formula; space group; case; lab value; theory; remark; result
orthorhombic chlorotrifluoromethane; Cmc2_1; under an applied pressure of 3 GPa; -; MACE-MPA-0+D3(BJ) (machine-learned potential); -; mean atomic volume 13.8 Å³ per atom
RbAgSiBr6; P312; -; -; GGA-PBEsol; -; "Voigt–Reuss–Hill shear modulus 4.04 GPa; Hill-averaged Young's modulus 11.05 GPa; elastic tensor component C11 26.16 GPa; elastic tensor component C12 17.49 GPa; elastic tensor component C13 9.02 GPa"
monoclinic Au5Fe3; P2/m; -; -; r2SCAN meta-GGA; not the ground state; mean atomic volume 16.0 Å³ per atom
orthorhombic PbCd2O4; Pbam; -; -; SevenNet-l3i5 (machine-learned potential); -; bulk elastic modulus 109 GPa
tetragonal Mo3Ru5; P4/mmm; -; -; SevenNet-l3i5 (machine-learned potential); doubtful: the cell is unstable against strain in DFT; "elastic tensor component C44 123.4 GPa; Voigt-Reuss-Hill Poisson ratio ν_VRH 0.379"
triclinic C3H5NTe2; P-1; under an applied pressure of 4 GPa; -; r2SCAN meta-GGA; -; m_h* (harmonic average over directions) 0.796 m_0
C4H3BrN2; P21/c; -; -; r²SCAN+D3(BJ); -; "distance from hydrogen to the closest atom in its first coordination shell 1.085 Å; longest H bond length in the first coordination shell 1.086 Å"
carbon dioxide-III; Cmce; +2.25% biaxial strain parallel to (010), zero out-of-plane strain; -; rVV10; -; calculated E_g^dir 6.711 eV
orthorhombic Au2PbSiS4; I222; -; -; rSCAN; -; calculated E_g^dir 1.833 eV
trigonal Hg4Pb2SSe5; P3m1; -; -; SOGGA11; -; calculated E_g^dir 0.580 eV
tetragonal In3Y2Ce; P4/mmm; -; -; PET-OMat-S (machine-learned potential); -; mean atomic volume 26.9 Å³ per atom
CdZr3O; Cmcm; -; -; GGA-PBEsol; -; bulk elastic modulus 133 GPa
orthorhombic ZnMnB; Cmmm; -; -; RPA@PBEsol; doubtful: it includes the strain energy of another functional's geometry; E_f -0.15 eV per atom
tetragonal rubidium cobalt fluoride; P4/mmm; fixed KCoF3 cell; -; GGA-PBEsol; doubtful: it relaxed to a cell whose proportions differ from the given one's by over 8%; total magnetic moment per atom 0.00 μB/atom
tetragonal PtCeSi; I4_1md; under an applied pressure of 3 GPa; -; r2SCAN meta-GGA; -; N(E) within ~0.2 eV of E_F 1.466 states/eV per atom
tetragonal dicobalt boride; I4/mcm; ferromagnetically ordered; -; GGA-PBEsol; -; E_f -0.31 eV per atom
monoclinic FeNbTi3; C2/m; -; -; r2SCAN meta-GGA; -; "distance from iron to the closest atom in its first coordination shell 2.519 Å; longest Fe bond length in the first coordination shell 2.610 Å"
MnFeAl; I4mm; -; -; WC; -; total magnetic moment per atom 0.06 μB/atom
monoclinic Fe4Pd3Co2; C2/m; -; -; PET-OMat-S (machine-learned potential); -; E_f 0.02 eV per atom
orthorhombic Pb2STe; Fddd; ordered I-4m2 structure; -; HSE06 hybrid DFT; -; calculated band-gap energy 0.77 eV
orthorhombic Cd5Ru6P; Immm; fixed Ru6In5P cell; -; HISS; -; N(E) within ~0.4 eV of E_F 0.531 states/eV per atom
monoclinic SnIrS4; P2/m; -; -; r²SCAN+D3(BJ); -; E_f -0.54 eV per atom
monoclinic PbGe2H6; C2/m; -; -; GGA-PBEsol; -; E_f 0.27 eV per atom
Y2Ni4In3; P-3m1; -; -; PET-OMat-S (machine-learned potential); -; E_f -0.33 eV per atom
triclinic C20H20S2; P-1; under an applied pressure of 2 GPa; -; r²SCAN+D3(BJ); -; "longest H bond length in the first coordination shell 1.093 Å; volume strain ε_V -12.18 %"
trigonal VHf3S2Se6; P3m1; -; -; r²SCAN+D3(BJ); -; E_f -1.41 eV per atom
V2Al; I4/mcm; -; -; GGA-PBEsol; -; lowest zone-center optical phonon frequency (negative if imaginary) 93.22 cm⁻¹
orthorhombic Co5Ru3; Cmmm; -; -; GGA-PBEsol; -; "N(E) within ~0.2 eV of E_F 1.491 states/eV per atom; spin polarisation near the Fermi level 4.46 %; maximum site-projected spin moment 1.125 Bohr magnetons"
trigonal Al2ScLaO6; P-3m1; ε_[11-20] = +1%, uniaxial; -; PBE0; -; calculated band-gap energy 5.84 eV
trirutile Bi2MgO6; -; biaxially strained by +1% in the (001) plane; unstrained Bi2MgO6 (trirutile, P42/mnm): a = 4.826, c = 9.719 Å (X-ray diffraction); r2SCAN meta-GGA; -; "lattice parameter a 4.895 Å; lattice parameter c 9.715 Å; crystal density 7.681 g/cm3; mean nearest-neighbor separation 2.092 Å; distance from bismuth to the closest atom in its first coordination shell 2.103 Å; longest Bi bond length in the first coordination shell 2.128 Å"
Cu5SnSi; P4/mmm; -3% uniaxial strain along [110], other dimensions held; -; r2SCAN meta-GGA; -; "N(E) within ~0.2 eV of E_F 0.268 states/eV per atom; E(ε) − E(0) 7.793 meV/atom; σ_uniaxial (tensile > 0) -5.907 GPa"
tetragonal cesium tetrabromomanganate(II); I4/mmm; -; Cs2MnBr4 (Pnma): volume = 38.27 Å³/atom (diffraction); r²SCAN+rVV10; not the ground state; mean atomic volume 36.0 Å³ per atom